DFT results

SrCN2 (#140) by r2SCANh -> V/N 14 Å³/atom [lab value: SrCN2 (R-3m): volume 17.12 Å³/atom (293 K, diffraction)]